Computed values

1. B20 CoSi (space group #198), +1.5% shear strain between [001] and [110]: MACE-MPA-0+D3(BJ) (machine-learned potential) (remark: without LO-TO splitting) highest optical phonon frequency at Γ 445 cm-1 [expt.: unstrained CoSi (P213): highest zone-centre phonon 420 cm⁻¹ (single crystal, infrared reflectivity)]
2. Sn2GeP4 (space group #11): GGA-PBEsol (remark: without LO-TO splitting) highest optical phonon frequency at Γ 390 cm-1
3. B4SbAs2P (space group #111): PET-OMat-S (machine-learned potential) (remark: without LO-TO splitting) highest optical phonon frequency at Γ 754 cm-1
4. InS, two-dimensional structure, +1.5% biaxial strain in its plane: revPBE+D3(BJ) (remark: without LO-TO splitting) highest optical phonon frequency at Γ 284 cm-1